AlPbTe (R-3m); DFT (LDA); D(E) averaged from about 0.2 eV below to about 0.2 eV above E_F 0.550 states/eV per atom
ordered Rb0.75Na0.25LiS (P-43m); DFT-PBE (remark: doubtful); orientationally averaged effective hole mass (harmonic average) 2.832 m₀
trigonal Bi2MnSe4; LDA (VWN)+U; maximum atom-resolved spin moment 4.545 μB [experiment: Bi2MnSe4 (C2/m): ordered moment = 3.45 μB (single crystal, for Mn, 4.2 K, single-crystal neutron diffraction)]
AgCs2S4Ta (Fddd), +3% uniaxial strain along [100]; DFT-PBEsol; volume 32.0 A^3/atom [experiment: unstrained AgCs2S4Ta (Fddd): volume = 32.40 Å³/atom (diffraction)]
Cs2SiF6 (cesium hexafluorosilicate) (Fm-3m), on the lattice of Rb2SiF6; DFT-r2SCAN; total (electronic + ionic) dielectric constant 4.0
ordered SbTeCl0.5I0.5 (P3m1); PBE+D3(BJ); bulk modulus K 24 GPa
CuAu-ordered InGaSb2 (P-4m2); WC (remark: doubtful); elastic-constant Debye temperature T_D 210.6 K
zinc-blende aluminum arsenide, -4.5% biaxial strain in the (001) plane, other dimensions held; DFT-PBEsol; E_strain 52.03 meV atom⁻¹; ⟨σ_∥⟩ (tension positive) -8.854 GPa
LaGdO2S (P3m1), +1.5% uniaxial strain along [11-20]; DFT-PBE; volume 18.7 A^3/atom
AlBN2 (P-62m), at 4 GPa; HSE06@PBE; calculated band gap E_g 3.21 eV
InGa2AlAs4 (R3m); HSEsol; calculated band gap E_g 0.74 eV
ordered Sn0.5Ge0.5 (C2/m), +1.5% biaxial strain in the (001) plane; DFT-PBEsol; D(E_F) 0.513 states/eV per atom; E_strain 3.692 meV atom⁻¹; ⟨σ_∥⟩ (tension positive) 1.703 GPa
fcc rhodium; DFT-PBE; volume 14.2 A^3/atom [experiment: volume = 13.75 Å³/atom (diffraction)]
BaGeO9Si3 (P-6c2); DFT-PBE; density 3.895 g/cm³; mean nearest-neighbor separation 1.734 angstrom; lattice constant a 6.675 angstrom; unit cell dimension c 9.682 angstrom; ⟨d⟩ from the Ge site to its 6 NNs 1.904 angstrom
Fe5Ni (C2/m); MEAM (force field); lowest optical phonon frequency at Γ (imaginary shown as negative) 99.74 cm⁻¹
AlLuNbTi (Pmm2); DFT-PBE; D(E) averaged from about 0.2 eV below to about 0.2 eV above E_F 1.163 states/eV per atom; average v_F 2.399 10⁵ m/s